Simulation summary

Task: estimate the GGA-PBEsol result for a two-dimensional structure of SSeSn (remark: without LO-TO splitting).
Answer: highest phonon wavenumber at q = 0 (without LO–TO splitting) 327 cm-1

Q: What does PBE+D3(BJ) give for demicheleite-(Br) (BiBrS) ((100) in-plane biaxial strain of -3%)?
A: The a is 8.359 Å, the b-axis lattice constant is 3.933 Å, the unit-cell parameter c is 9.438 Å, the ρ is 6.871 g/cm3, the mean nearest-neighbor separation is 2.766 Å and the shortest S–X distance (X in the first shell) is 2.640 Å.
In experiments on BiBrS (Pnma), a = 8.155, b = 4.064, c = 9.86 Å (powder X-ray diffraction, on the paper's own axes). In experiments on unstrained BiBrS (Pnma), the density is 6.83 g/cm³ (298 K, X-ray).

Q: What does PET-OMAD-S (machine-learned potential) give for LiCdSn (space group P63/mmc) (remark: without LO-TO splitting)?
A: The highest phonon wavenumber at q = 0 (without LO–TO splitting) is 322 cm-1.

Q: What does GGA-PBE give for monoclinic GeSi10Sn (space group Cm, #8) ((010) in-plane biaxial strain of -3.6%)?
A: The longest Sn–neighbour distance in the first coordination sphere is 2.521 Å and the lattice strain perpendicular to the (010) planes is 2.217 %.

Q: What does GGA-PBEsol give for TiSiO4 (space group Cmmm)?
A: The lowest optical phonon frequency at Γ (imaginary shown as negative) is 81.19 cm-1.

Q: What does SevenNet-0 (machine-learned potential) give for monoclinic hafnium zirconium tungsten carbide Hf4ZrW3C8 (space group Cm, #8) (remark: without LO-TO splitting)?
A: The highest phonon wavenumber at q = 0 (without LO–TO splitting) is 648 cm-1.

Task: estimate the r²SCAN result for spinel CdCr2O4.
Answer: largest on-site spin moment 2.940 Bohr magnetons

Task: estimate the HSE result for tetragonal hafnium titanium oxide HfTiO4 (space group P-4m2, #115) (at the lattice parameters of HfSnO4).
Answer: theoretical min. direct gap 3.768 eV

Task: estimate the LAK result for RuCo2Si6 (space group P-3m1) (at 20 GPa).
Answer: density of states N(E) averaged over approximately EF ± 0.2 eV 0.293 states/eV per atom

Task: estimate the GW (G0W0 from PBE) result for calcite-type InBO3 (space group R-3c).
Answer: theoretical min. direct gap 5.295 eV

Q: What does GGA-PBE give for alpha-Ag3O4V ((001) in-plane biaxial strain of +1.5%)?
A: The directionally averaged hole effective mass (harmonic mean) is 1.278 mₑ, the elastic strain energy is 1.126 meV atom⁻¹ and the direction-averaged in-plane stress σip (positive for tension) is 0.800 GPa.

Q: What does SevenNet-l3i5 (machine-learned potential) give for tetragonal Ge2STe (space group P4/mmm, #123)?
A: The V/N is 24.0 Å^3/atom.

Q: What does GGA-PBEsol give for stannite Cu2MnS4Sn?
A: The density of states N(E) averaged over approximately EF ± 0.2 eV is 0.163 states/eV per atom, the spin polarization near EF is 26.69 % and the largest on-site spin moment is 3.769 Bohr magnetons.
In the lab, it shows an ordered moment of 4.28 μB (single crystal, for Mn, 2 K, single-crystal neutron diffraction).

Task: estimate the PET-OMat-S (machine-learned potential) result for orthorhombic lithium tantalum niobium oxide Li2TaNbO6 (space group Amm2, #38) ((100) in-plane biaxial strain of -1.5%).
Answer: V/N 14.1 Å^3/atom

Task: estimate the GGA-PBEsol result for cubic GeO4Si (space group F-43m, #216).
Answer: V/N 18.9 Å^3/atom

Task: estimate the r2SCAN+D3(BJ) result for orthorhombic H2O (space group C2221, #20).
Answer: energy per atom referenced to the I41/amd structure 36.39 meV atom⁻¹